First-principles data

[PET-OMAD-S (machine-learned potential)] SrS₃ (space group P-42₁m, No. 113): volume per atom = 21.3 Å³/atom
[HSE] Ca₂Rh₂Hg (space group Immm, No. 71): volume per atom = 21.6 Å³/atom
[HISS+SOC] CsNaOsO4 (space group I-4): volume per atom = 23.6 Å³/atom
[HSE03] AgCuFe2O4 (space group P-6m2) (remark: doubtful: the run may have ended in a false, metastable or unconverged electronic or spin state): volume per atom = 10.7 Å³/atom
[r2SCAN+rVV10] LiRuBr₄ (space group I-4, No. 82): volume per atom = 29.9 Å³/atom
[GGA-PBEsol] AgBiF₄ (space group I4₁/amd, No. 141), +1.6% biaxial strain in the (001) plane: volume per atom = 15.3 Å³/atom
[GGA-PBEsol] Nb₄InSiC₂ (space group P-6m2, No. 187): volume per atom = 14.6 Å³/atom
[HSE] SrCaCuAl (space group Cm, No. 8): volume per atom = 32.3 Å³/atom
[SCAN] BiInTe₂ (space group R-3m, No. 166): volume per atom = 33.1 Å³/atom
[LDA] galena (PbS) (space group Fm-3m): volume per atom = 24.5 Å³/atom; vs expt.: volume 25.91 Å³/atom (150 K, diffraction)
[HISS] Ag₂HgSnS₄ (space group I-42m, No. 121), +0.5% uniaxial strain along [001]: volume per atom = 24.6 Å³/atom
[PET-OMat-S (machine-learned potential)] Zr₂CoSi₂ (space group C2/m, No. 12), -1% uniaxial strain along [100]: volume per atom = 16.0 Å³/atom
[rVV10] FeSi-type RuSi (space group P2₁3, No. 198), -1.5% uniaxial strain along [001]: volume per atom = 13.5 Å³/atom
[r²SCAN] In4AlP4As (space group Imm2): volume per atom = 25.1 Å³/atom
[PBEsol0+SOC] Cd₂Hg₂Zn₃Te₇ (space group R3m, No. 160): volume per atom = 31.2 Å³/atom
[LDA] ScHfIr₂ (space group P4/mmm, No. 123): volume per atom = 16.3 Å³/atom
[PET-MAD-S 1.6+D3(BJ) (machine-learned potential)] Al₂BP₂As (space group P3m1, No. 156), +1% biaxial strain in the (0001) plane: volume per atom = 18.4 Å³/atom
[r²SCAN] Ti₃Os (space group Immm, No. 71): volume per atom = 15.8 Å³/atom
[GGA-PBEsol] Ba₂RuGaO₆ (space group Fm-3m, No. 225) (remark: not the ground state): volume per atom = 12.5 Å³/atom
[BEEF-vdW] CrNi₄ (space group I4/m, No. 87): volume per atom = 11.0 Å³/atom
[rVV10] CsVOBr₃Cl (space group P1, No. 1): volume per atom = 28.7 Å³/atom
[r²SCAN] Mn2P (space group I4/mcm): volume per atom = 10.6 Å³/atom; vs expt.: Mn2P (P-62m): volume 12.26 Å³/atom (diffraction)
[r2SCAN+SOC] FrK3F4 (space group Cmmm): volume per atom = 21.5 Å³/atom
[GGA-PBEsol] CsTlCu₂Cl₄ (space group I222, No. 23): volume per atom = 29.6 Å³/atom
[r²SCAN] Na₂SrSnBr₆ (space group R3, No. 146): volume per atom = 33.2 Å³/atom
[MACE-MPA-0 (machine-learned potential)] β-ZrSi, +2% biaxial strain in the (010) plane: volume per atom = 18.2 Å³/atom; vs expt.: unstrained ZrSi (Cmcm): volume 17.49 Å³/atom (diffraction)
[LDA] Hf₄W (space group I4/m, No. 87): volume per atom = 19.4 Å³/atom
[PET-OMat-S (machine-learned potential)] BaLi3 (space group Pmmm): volume per atom = 30.9 Å³/atom
[r2SCAN+rVV10] VCr₃ (space group Immm, No. 71): volume per atom = 11.6 Å³/atom
[r²SCAN] CaZn₃In (space group I4mm, No. 107): volume per atom = 20.6 Å³/atom
[HSE] TiZrC2 (space group R-3m): volume per atom = 11.5 Å³/atom
[GGA-PBEsol] BeCdSe₂ (space group Pmc2₁, No. 26): volume per atom = 21.9 Å³/atom